First-principles data

We ran PET-MAD-S 1.6 (machine-learned potential) on AsNb3P2 (Cm, No. 8) (Cm configuration, 42% heteroatomic pairs) and found that its E_f is -1.00 eV atom⁻¹.

When Ba2MoO6Ti (P4/mmm, No. 123) (-0.5% (001) biaxial strain) is calculated with DFT (PBE), the unit-cell edge length a is 4.006 Å, the c-axis lattice parameter is 8.171 Å, the mass density is 6.516 g/cm3, the mean NN distance is 2.171 Å, the shortest Mo–neighbor distance in the first coordination shell is 2.003 Å and the maximum first-shell Mo–neighbour separation r_max is 2.060 Å.

When GaInO4Zn (R3m, No. 160) (-1% (0001) biaxial strain) is calculated with DFT (PBEsol), the atomic volume is 11.6 Å3/atom.

When NaCl-type GaP is calculated with GFN1-xTB (tight binding), the atomic volume is 18.7 Å3/atom. When GaP (F-43m) is measured, the volume is 20.24 Å³/atom (diffraction).

When Al2InN4Y (Pmm2, No. 25) is calculated with DFT (PBEsol), the E_f is -0.95 eV atom⁻¹.

We ran DFT (PBE) on Ba2O6TaTi (P4/mmm, No. 123) (+3.38% shear, axes [100] and [001]) and found that its computed bandgap energy is 0.00 eV.

We ran MACE-MPA-0 (machine-learned potential) on ordered Sn0.25Ge0.5625Si0.1875 (P3m1, No. 156) and found that its E_f is 0.07 eV atom⁻¹.

We ran optB88-vdW on S2Se2SnTi (P2/m, No. 10) and found that its average DOS within approximately ±0.2 eV of the Fermi level is 0.286 states/eV per atom.

When TiTa5C6 (P-3m1) is calculated with PET-OMAD-S (machine-learned potential), the Hill shear modulus is 160.7 GPa, the isotropic Young's modulus in the Voigt–Reuss–Hill (VRH) scheme is 407.4 GPa, the elastic constant C11 is 495.8 GPa, the elastic constant C12 is 167.5 GPa, the elastic constant C13 is 214.8 GPa and the elastic constant C33 is 447.5 GPa. Experiment gives TiTa5C6 (alloy, Fm-3m) a Young's modulus of 544 GPa.

When BiBrSe (Pnma, No. 62) (keeping the BiSBr lattice) is calculated with PBEsol+D3, the reciprocal of the direction-averaged inverse hole effective mass is 0.543 m_e.

We ran DFT (PBE) on Al3NSb2 (I-4m2, No. 119) and found that its computed bandgap energy is 0.00 eV.

We ran DFT (PBEsol) on LaNi3 (R-3m, No. 166) (+2% uniaxial deformation along [1-100]) and found that its atomic volume is 14.7 Å3/atom. Measurements on unstrained LaNi3 (R-3m) find a volume of 15.56 Å³/atom (diffraction).

When SnPtSe4 (P-3m1) is calculated with PBE+D3(BJ), the E_f is -0.36 eV atom⁻¹.

When LaMnSi2 (Cmcm, No. 63) (+2.4% (100) biaxial strain) is calculated with LAK, the magnetization M is 0.84 μB/atom. In the lab, LaMnSi2 (Cmcm) shows a net moment of 0.45 μB/atom (extrapolated to infinite field, at 4.2 K, by magnetic measurements, on a polycrystal).

We ran DFT (PBE) on Li2TaNbO6 (R-3) and found that its CBM effective mass is 0.60 m_e.

We ran MACE-MPA-0 (machine-learned potential) on CHfNTi (P4/mmm, No. 123) (+2.25% (001) biaxial strain) and found that its atomic volume is 11.4 Å3/atom.

When AuLa2O4 (I4/mmm, No. 139) is calculated with DFT (PBEsol) (remark: doubtful), the average DOS within approximately ±0.2 eV of the Fermi level is 0.062 states/eV per atom.

When a 2D slab of OPb is calculated with DFT (PBE), the E_vac − E_VBM is 4.48 eV.

We ran hybrid DFT (HSE06) on ordered MgS0.5Se0.5 (P-4m2, No. 115) (-2% (001) biaxial strain) and found that its computed direct gap Eg,dir is 3.825 eV.

When a 2D slab of S2W (uniaxially strained by -0.5% along a shortest lattice vector) is calculated with MACE-MPA-0 (machine-learned potential), the lowest zone-centre optic mode frequency (negative when imaginary) is 263.2 cm⁻¹.

When cubic HfO3Pb is calculated with DFT (PBE) (remark: doubtful), the mass density is 10.04 g/cm3, the mean NN distance is 2.249 Å and the mean bond length between the Hf site and its 6 nearest neighbours is 2.077 Å.

We ran DFT (r2SCAN) on ordered Mg0.5Cd0.5S0.25Se0.25Te0.5 (Pmm2, No. 25) (under biaxial strain of +1% in the (001) plane, other dimensions fixed) and found that its mean NN distance is 2.630 Å, its shortest Mg–neighbor distance in the first coordination shell is 2.522 Å and its maximum first-shell Mg–neighbour separation r_max is 2.793 Å.

When Sn3S2Se4 (P3m1) is calculated with r²SCAN+D3(BJ), the atomic volume is 25.2 Å3/atom.

We ran HSEsol on a 2D slab of ordered In0.5Ga0.5S (remark: doubtful) and found that its conduction band minimum below the vacuum level is 4.17 eV.

We ran GW (G₀W₀@PBE) on O4SiZr (F-43m, No. 216) and found that its computed direct gap Eg,dir is 6.918 eV.

We ran DFT (PBE) on In2N4ScY (Pmmm, No. 47) (+3% uniaxial deformation along [001]) (remark: without LO-TO splitting) and found that its highest-frequency Γ mode without LO–TO splitting is 504 cm⁻¹.

When Mn21C6As2 (Fm-3m) is calculated with DFT (PBE), the highest spin magnetic moment among all atomic sites is 1.390 Bohr magnetons.

We ran DFT (PBEsol) on ZnMn2Se4 (Fd-3m) (+1.5% uniaxial strain along [001]) and found that its atomic volume is 20.5 Å3/atom.

When KNaGeF6 (F-43m) is calculated with DFT (PBE), the E_f is -2.70 eV atom⁻¹.

When ordered In0.5Ga0.5S0.5Se0.5 (Cm, No. 8) is calculated with r²SCAN+D3(BJ) (remark: doubtful: it includes the strain energy of another functional's geometry), the E_f is -0.66 eV atom⁻¹.

When NbTi3O8 (C2/m) is calculated with DFT (PBE) (remark: doubtful), the average DOS within approximately ±0.4 eV of the Fermi level is 0.353 states/eV per atom.

We ran DFT (r2SCAN) on Sr2TiZrO6 (P4/mmm) and found that its E_f is -3.49 eV atom⁻¹.